Q: What does evGW0@r2SCAN give for LaLi2AgP2 (P-3m1) (+3% axial strain along [0001] at fixed cross-section)?
A: The theoretical smallest direct gap is 0.752 eV.

Task: estimate the revM06 result for AlGaBP3 (Imm2) (constrained to the GaAlBAs3 lattice).
Answer: theoretical smallest direct gap 3.182 eV

Task: estimate the HSE06 result for CaAg2Cl4 (C2/m).
Answer: theoretical smallest direct gap 3.921 eV

Task: estimate the r2SCAN+SOC result for SrNa4P2 (R-3m).
Answer: theoretical smallest direct gap 1.411 eV

Q: What does HSE06 give for In2Tl3Cl2Br3 (Cm) (ε_biax = +2.4% in the (001) plane)?
A: The theoretical smallest direct gap is 2.604 eV, the energy relative to the unstrained cell is 3.008 meV/atom and the mean in-plane stress, positive in tension is 0.551 GPa.

Task: estimate the LDA result for CsRbTe (F-43m).
Answer: theoretical smallest direct gap 2.215 eV

Q: What does optB88-vdW give for Mg2Ba2As2O (I4/mmm)?
A: The theoretical smallest direct gap is 0.437 eV.

Q: What does rev-vdW-DF2 give for PtP2 (platinum diphosphide) (Pa-3) (constrained to the PtAs2 lattice)?
A: The theoretical smallest direct gap is 1.023 eV.

Q: What does r2SCANh give for Sn2Pb3MgS6 (P3m1)?
A: The theoretical smallest direct gap is 0.657 eV.

Q: What does optB88-vdW give for AlInS3 (R3c) (-4.5% axial strain along [0001] at fixed cross-section)?
A: The theoretical smallest direct gap is 1.996 eV.

Task: estimate the HSE06+D3(BJ) result for ordered W0.5Mo0.5S2 (P-6m2) (-1% [11-20] uniaxial strain).
Answer: theoretical smallest direct gap 1.977 eV
Experimentally, unstrained W0.5Mo0.5S2 (alloy, P63/mmc) has a smallest direct gap of 1.85 eV (photoluminescence).

Q: What does DD-PBE0 give for YLuLi2Se4 (P2/m) (constrained to the Li2LaYSe4 lattice)?
A: The theoretical smallest direct gap is 2.845 eV.